NaLi2MoO4 in I-42m; PBEsol; cell volume per atom 11.6 Å³ per atom
HfAuZn4 in P6/mmm, -1.6% uniaxial strain along [0001]; OFR2; cell volume per atom 15.3 Å³ per atom
ScB12 in Fm-3m; LDA; cell volume per atom 7.5 Å³ per atom [measured: volume = 7.80 Å³/atom (diffraction)]
NbF4 in I4/mmm, +3% biaxial strain in the (001) plane; LDA; cell volume per atom 12.4 Å³ per atom
TlIH₆ in R3̄m; PBEsol; cell volume per atom 11.5 Å³ per atom
FeCoAl₂ in I4/mmm; PBEsol; cell volume per atom 11.3 Å³ per atom
TaCo₆Ge₅ in Cmmm; PBEsol; cell volume per atom 12.1 Å³ per atom
Si3CS8 in C2; HSE06; cell volume per atom 24.4 Å³ per atom
cubic SnTe, under uniaxial strain of -0.8% in the [001] direction; PET-MAD-S 1.6 (machine-learned potential); cell volume per atom 32.4 Å³ per atom [measured: unstrained SnTe (Fm-3m): volume = 31.55 Å³/atom (diffraction)]
Sn₂VS₄Te₂ in Cm; r²SCAN+D3(BJ); cell volume per atom 24.7 Å³ per atom
CsCdCoH6 in P312, at 6 GPa; AM05; cell volume per atom 11.7 Å³ per atom
beta-Ge₃N₄; MACE-MPA-0+D3(BJ) (machine-learned potential); cell volume per atom 12.5 Å³ per atom